MnPt2Zn [I4/mmm] / PBE / ΔH_f: -0.51 eV atom⁻¹
K2BeSiS4 [C2] / r2SCAN / ΔH_f: -1.27 eV atom⁻¹
Nb₇Se₂ [I4/mmm] / r2SCAN+D4 / ΔH_f: -0.42 eV atom⁻¹
CsH [Cmcm] / r2SCAN+rVV10 / ΔH_f: -0.28 eV atom⁻¹ [experiment: CsH (Fm-3m): formation enthalpy = -54.2 kJ/mol (at 298 K, from a table of recommended values)]
ScTc₂ [Fd-3m] / r2SCAN / ΔH_f: -0.29 eV atom⁻¹
AgSbS2 [P21/m] / r2SCAN+rVV10 / ΔH_f: -0.21 eV atom⁻¹ [experiment: AgSbS2 (phase not stated): formation enthalpy = -103 kJ/mol (298 K, EMF)]
RbBrF₂ [R-3m] / r2SCAN+rVV10 / ΔH_f: -1.90 eV atom⁻¹
Ti₂Pd₃Pt₃ [P6₃/mmc] / PBEsol / ΔH_f: -0.80 eV atom⁻¹
Pt2Cu2BeSi [P4/mmm] / r2SCAN / ΔH_f: -0.25 eV atom⁻¹
BaGa₂O₄ [I-4] / r2SCAN / ΔH_f: -2.39 eV atom⁻¹
Na₂MgIn₄ [I4/mmm] / r2SCAN / ΔH_f: -0.19 eV atom⁻¹
PSI [Ama2] / HSE06+D3 / ΔH_f: -0.08 eV atom⁻¹